First-principles data

| crystal | symmetry | case | experiment | functional | remark | result |
|---|---|---|---|---|---|---|
| Sr4YSc7O16 | Pm | - | - | B1WC | - | computed E_g 4.9 eV |
| SrGe2I6 | C2/m | - | - | SOGGA | doubtful | m_h* (harmonic average over directions) 0.841 m_e |
| YZrZnCd | I4/mmm | - | - | BLYP | - | formation energy -0.2 eV/atom |
| Co2NiCdN | P4/mmm | - | - | PET-OMat-S (machine-learned potential) | - | V/N 11 Å3/atom |
| NbNi2 | Fd-3m | - | - | PBEsol | - | N(E) within ~0.2 eV of E_F 1.693 states/eV per atom |
| GdSH | P63/mmc | - | - | HSE06 | - | magnetization M 2.3 μ_B/atom |
| FeNbF6 | Fm-3m | (001) in-plane biaxial strain of +0.5% | - | PBEsol | - | computed E_g 0.0 eV |
| LaCuOS (lanthanum copper oxysulfide) | P4/nmm | - | - | r²SCAN | - | isotropic shear modulus μ (Hill approximation) 44.18 GPa; Young's modulus (Voigt–Reuss–Hill average) 114.0 GPa; second-order elastic constant C11 183.6 GPa; second-order elastic constant C12 50.40 GPa; second-order elastic constant C13 61.53 GPa |
| AgZn3InTe5 | P1 | - | - | HSE06 | - | computed lowest direct bandgap 1.687 eV |
| K3ZnF6 | P-1 | - | - | PBEsol | - | formation energy -2.4 eV/atom |
| Y2Mn2FeCoGe4 | C222 | - | - | PET-OMat-S (machine-learned potential) | - | V/N 17 Å3/atom |
| Pb4SSeTe2 | R3m | - | - | HSE03 | - | V/N 31 Å3/atom |
| ordered AgIn0.5Al0.5O2 | P-3m1 | in the unit cell of Ag2InGaO4 | - | r2SCANh | - | computed E_g 1.8 eV |
| Ti3Au | P4/mmm | (001) in-plane biaxial strain of -1% | - | HSE06 | - | N(E) within ~0.2 eV of E_F 0.597 states/eV per atom; average Fermi velocity 2.933 10⁵ m/s; E_strained − E_unstrained 2.310 meV/atom; mean in-plane stress σ_∥ (positive = tensile) -2.087 GPa |
| Ta5Ni2 | I4/mmm | - | - | PBEsol | - | lowest q = 0 optical phonon frequency ν_opt (minus sign if imaginary) 62.83 cm^-1 |
| B3 zinc oxide | - | [110] axis strained by -2.4%, remaining dimensions unchanged | ZnO (P63mc): highest zone-centre phonon 552 cm⁻¹ (the silent B1 mode, at 10 K, by inelastic neutron scattering, on a single crystal) | r²SCAN | without LO-TO splitting | highest optical phonon frequency at Γ 414 cm^-1 |
| CoInSi | P21/m | - | - | HSE06 | - | V/N 15 Å3/atom |
| Ba2AuO2Br | R-3m | - | - | HSE06 | - | computed lowest direct bandgap 3.535 eV |
| Hf2ZnGa | Fm-3m | - | - | r²SCAN | - | N(E) within ~0.2 eV of E_F 0.732 states/eV per atom; average Fermi velocity 4.113 10⁵ m/s; polarization-averaged intraband plasma energy 4.971 eV; ρ_0λ averaged over transport directions 10.41 10⁻¹⁶ Ω m² |
| TiNbVW | F-43m | (001) in-plane biaxial strain of -1.5% | - | optB88-vdW | - | V/N 16 Å3/atom |
| Al2BP3 | I-4m2 | - | - | LDA | - | V/N 17 Å3/atom |
| Ta2VMo3 | P4/mmm | - | - | PET-OMat-S (machine-learned potential) | - | B_0 219 GPa |
| ordered In0.8Ga0.2P0.6Sb0.4 | R3m | - | - | BLYP+D3 | - | V/N 30 Å3/atom |
| PtNiAgAl3 | P4mm | - | - | r²SCAN | - | unit-cell parameter a 2.950 Å; c 9.727 Å; volumetric mass density 8.681 g/cm3; avg. NN distance r_NN 2.586 Å; average distance d_avg from Ag to the 14 nearest atoms 2.923 Å |
| LN-type zinc metatitanate | - | uniaxial [0001] strain of -4.5% | - | PET-OMAD-S+D3(BJ) (machine-learned potential) | - | V/N 10 Å3/atom |
| Al4PAs2Sb | I-42m | +2% uniaxial strain along [100] | - | HSE06 | - | computed E_g 1.8 eV |
| SrLa2AlC | P4/mmm | in the unit cell of SrLa2AlO | - | PBEsol | - | N(E) within ~0.2 eV of E_F 0.954 states/eV per atom; polarization-averaged intraband plasma energy 3.609 eV; Drude ħω_p (ab-plane component) 3.672 eV; Drude plasma frequency for light polarized along c 3.477 eV; ρ_0λ averaged over transport directions 15.53 10⁻¹⁶ Ω m²; (ρλ)_ab 15.08 10⁻¹⁶ Ω m² |
| AlGa3Sb3As | Pm | - | - | r2SCAN+SOC | - | formation energy -0.3 eV/atom |
| NaBaHgAs | F-43m | - | - | PBEsol | - | B_0 34 GPa |
| ordered Ga0.5Al0.5Sb | I-42d | - | - | mBEEF | - | V/N 29 Å3/atom |
| BaAl2TiO6 | R-3 | - | - | PBEsol | - | static dielectric constant 19 |
| Co3Cu | I4/mmm | - | - | r2SCAN+rVV10 | - | V/N 11 Å3/atom |